zincblende GeSi / HSEsol / electronic dielectric constant 12.36 / min. optical phonon freq. (Γ point) 428 1/cm / highest Γ-point phonon frequency including LO–TO splitting 428 1/cm
La2Th3O9 [I-4m2] / HSE06 (remark: without LO-TO splitting) / highest-frequency Γ mode without LO–TO splitting 596 1/cm
orthorhombic cesium aluminate (CsAlO2) [Cmce, orthorhombic] / r2SCAN0 / mean atomic volume 18 Å3/atom [experiment: CsAlO2 (Fd-3m): volume 16.60 Å³/atom (diffraction)]
monoclinic HgZnBe2Te4 [Pc, monoclinic] / r2SCAN+rVV10 / mean atomic volume 26 Å3/atom
orthorhombic vanadium(III) phosphate [Cmcm, orthorhombic] / HSE06 / computed minimum direct band gap 3.20 eV
monoclinic CuSiB6 [P2_1/c, monoclinic], NSP calculation / HSE06 / ΔH_f 0.0 eV/atom
trigonal Na2LiTaNb2O6 [P3m1, trigonal], temperature: 300 / HSE06 / lattice thermal conductivity along the c axis at 300 K (BTE, HSE06) 2.67 W/(m·K)
Hf6NbN7 [R-3] / r²SCAN / ρ(300 K) 40 μΩ·cm
chalcopyrite magnesium germanium arsenide / r2SCAN+rVV10 / magnetic moment 0.0 Bohr magnetons per atom
CuAgP4 [P21], temperature: 600, bands: hse06, carriers: holes, doping: 19 / AMSET without the carriers' screening of phonons (r2SCAN's bands fitted to HSE06's, with spin-orbit coupling) / Seebeck coefficient calculated with AMSET at 600 K and a hole concentration of 10¹⁹ cm⁻³ 467 uV/K / p-type PF_max (AMSET, 600 K) 89.4 μW/(cm K²) / AMSET best-axis power factor S²σ at optimal hole doping at 600 K 109.1 μW/(cm K²) / AMSET p-type PF_best/PF_worst at 600 K and the optimal doping for the best axis 1.6 / maximum p-type thermoelectric figure of merit at 600 K (assumed κ_L) 2.44
rhombohedral ScTiN2 [R-3m, rhombohedral], spin-orbit: if heavy / r²SCAN / 300 K resistivity of 8-nm-wide square nanowires from r2SCAN, corrected for spin-orbit interaction where applicable 28.5 μΩ·cm
rhombohedral Cu4Ga3Ge [R3, rhombohedral] / r²SCAN / theoretical density 7.98 g/cm³ / formation energy with respect to competing phases 159 meV atom⁻¹ / atomization energy per atom 3.44 eV/atom / DOS(E_F) 0.30 per eV per atom